Computed values

We ran DFT-HSE06 on AlReGe (I4mm) and found that its computed minimum direct band gap is 1.12 eV. We ran r2SCAN+rVV10 on In₂ZnGeN₄ (Pmn2₁) and found that its formation energy per atom is -0.3 eV atom⁻¹. We ran DFT-PBEsol on Sr2HoTaO6 (P21/c) and found that its formation energy per atom is -3.3 eV atom⁻¹. We ran DFT-r2SCAN on Pb₂P₃O₁₀ (Cm) and found that its cell volume per atom is 13 A^3/atom. We ran a search for surface states (r2SCAN) on gamma-Ca₂SiO₄ and found that its computed intrusion of empty surface bands into the bulk gap is 0.90 eV, its computed band gap narrowing due to occupied surface states is 0.26 eV and its computed total in-gap energy width of surface states is 1.15 eV. We ran DFT-r2SCAN on NbNiP (Pnma) and found that its computed VBM–CBM gap is 0.0 eV. We ran DFT-r2SCAN on D022 NbAl3 (I4/mmm) and found that its cell volume per atom is 16 A^3/atom. When WSeS (P-3m1) is calculated with the RPA on parting layers (on PBEsol's orbitals, with r2SCAN+D4's spacing and relaxation), the exfoliation energy per unit area at the RPA level is 21.2 meV/Å². We ran DFT-HSE06 on Cs2AgBiCl6 double perovskite (Fm-3m) and found that its computed VBM–CBM gap is 2.8 eV. In the lab, it shows a band gap of 2.77 eV (cubic double perovskite, powder, optical absorption). We ran DFT-r2SCAN on In₂Rh₃Hf₂ (Pn3̄m) and found that its shear modulus G is 26 GPa and its modulus of elasticity is 74 GPa. We ran DFT-r2SCAN on LuPt2Ge (Cmcm) and found that its cell volume per atom is 17 A^3/atom. We ran band alignment in G0W0 (on r2SCAN's bands) on the (11-1) surface of ZrSnO4 (P2/c) (remark: about 0.5 eV less on a face of like energy) and found that its IP (G0W0) is 8.94 eV and its one-shot GW electron affinity at the most stable facet is 3.21 eV. We ran r2SCAN+U on W₂CrAlO₈ (P2/c) and found that its B0 is 231 GPa. When spinel MgTm₂Se₄ is calculated with DFT-HSE06 (remark: 4f levels left out), the computed minimum direct band gap is 2.23 eV and the computed Eg (with SOC) is 2.07 eV. When AlTa₁₈Ge₁₁(3 1 1̄) (C2) is calculated with DFT-r2SCAN, the specific surface energy is 1.8 J m⁻². When GaV₃C₂(101̄0) (P6₃/mmc) is calculated with DFT-r2SCAN (remark: on (10−10), next to V), the Ea(NH₃* dissociation, r2SCAN) is 1.22 eV, the ΔE‡_diss from NH₃(g) (r²SCAN) is 0.21 eV and the ETS(NH₃ dissociation, r²SCAN) is 0.214 eV. We ran r2SCAN+rVV10 on Pt₂YGe(2 0 1) (Pnma) and found that its E_vac − EF is 4.2 eV. When Al₄W₁₁(1 0 1) (P4₂/mnm) is calculated with DFT-r2SCAN, the specific surface energy is 3.1 J m⁻². When HP3-SiS₂(1 1 0) is calculated with r2SCAN+rVV10, the ionization energy is 7.0 eV. When Tc₃NaP₂ (C2/m) is calculated with DFT-r2SCAN, the shear modulus G is 29 GPa and the modulus of elasticity is 77 GPa. When NiSc₃Si₂ (Pnma) is calculated with DFT-r2SCAN, the shear modulus G is 57 GPa and the modulus of elasticity is 143 GPa. We ran DFT-r2SCAN on Ag2CdSiTe4 (I-42m) and found that its density ρ is 5.71 g/cm3, its energy above the lowest-energy combination of other phases is 4 meV per atom and its cohesive energy is 2.79 eV atom⁻¹. We ran DFT-r2SCAN on PbBe₂GeP₄ (I4̄) and found that its density ρ is 4.57 g/cm3, its energy above the lowest-energy combination of other phases is 121 meV per atom and its cohesive energy is 3.68 eV atom⁻¹. When In₃₁GeN₃₂ (Pm3̄m) is calculated with DFT-r2SCAN, the density ρ is 8.41 g/cm3, the energy above the lowest-energy combination of other phases is 191 meV per atom, the cohesive energy is 3.53 eV atom⁻¹ and the density of states at the Fermi level is 0.04 per eV per atom. When the (110) surface of K2ZnO2 (Ibam) is calculated with HSE06, as a correction to r2SCAN+rVV10, the HSE06 ionization potential is 2.72 eV and the HSE06 electron affinity is -1.10 eV. When Al₄SrO₇ (C2/c) is calculated with HSE06 with spin-orbit coupling where it matters, over all directions, the effective mass of electrons is 0.44 m₀. When chalcopyrite InCuSe₂ (I4̄2d) is calculated with DFT-r2SCAN, the density ρ is 5.68 g/cm3, the energy above the lowest-energy combination of other phases is -35 meV per atom, the cohesive energy is 3.40 eV atom⁻¹ and the density of states at the Fermi level is 0.00 per eV per atom. In the lab, it shows a density of 5.77 g/cm³ (chalcopyrite) and a cohesive energy of 3.239 eV per atom (heat of atomization). When 4H-CdBr₂ is calculated with HSE06+D3, the cell volume per atom is 28 A^3/atom. When Al₄C₂SeS (I4̄) is calculated with HSE06 with spin-orbit coupling, the bandgap calculated using HSE06 with SOC is 2.24 eV, the HSE06 valence-band split-off gap Δso is 0.123 eV, the HSE06 spin splitting at the valence band maximum is 0.000 meV, the linear spin-splitting coefficient at the valence band maximum (HSE06) is 0.00 eV Å, the HSE06 Rashba fraction of the VBM spin texture is 0.00 % and the spin splitting at the bottom of the conduction band with the HSE06 hybrid functional is 0.000 meV. We ran DFT-r2SCAN on Rh₇Tb₄As₆ (Im3̄m) and found that its cell volume per atom is 17 A^3/atom. When MnHf₃N(1 3 0) (Cmcm) is calculated with DFT-r2SCAN (remark: on (130), O next to Hf, H to Hf and Mn), the final-state energy for H₂O dissociation onto adjacent sites (r2SCAN) is -3.40 eV. We ran r2SCAN, against HSE06's band edges on interstitial iron (Feᵢ) in SnCdAg₂Te₄ (I4̄2m) and found that its depth of the defect's deepest level from the nearer band edge is 0.18 eV.